DFT results

ZrSi2O6 [C2/c] by HSE06 with spin-orbit coupling => calculated band-gap energy 6.79 eV
SrB4O7 [Pmn21, #31] by r²SCAN+rVV10 => atomic volume 8.3 A^3/atom [experiment: volume 8.42 Å³/atom (diffraction)]
MnNi3Ga [I4/m] by r2SCAN => ΔEf -0.31 eV per atom
Th2Pd [I4/mcm], (332) surface by r2SCAN => electron work function 3.30 eV
SmRbS2 [R-3m, #166] by Boltzmann equation in r²SCAN => fractional contribution of intermode tunnelling to κph at T = 300 K from the phonon Boltzmann equation in r2SCAN 1.98 %, ratio of maximum to minimum directional lattice thermal conductivity at 300 K from the Boltzmann transport equation with the r2SCAN functional 1.82, κ_lat along the lowest-conductivity axis (T = 300 K, r²SCAN) 2.34 W m-1 K-1, r2SCAN BTE mode-averaged phonon linewidth normalized by frequency at 300 K 2.02 %, mean κ_lat at T = 300 K obtained by solving the phonon Boltzmann equation with r2SCAN force constants 3.62 W m-1 K-1
hexagonal Ta2N [P-31m, #162], (10-11)-oriented surface by r2SCAN => surface energy per unit area 2.94 J m-2
BeHgS2 [I-42d, #122] by a thermal average over PBEsol's bands (fitted to HSE06's, with spin-orbit coupling) => HSE06 hole conductivity mass m*_cond 0.915 mₑ
half-Heusler FeTaSb by r2SCAN => r2SCAN Boltzmann-transport lattice thermal conductivity κl along the best-conducting direction at 300 K 31.01 W m-1 K-1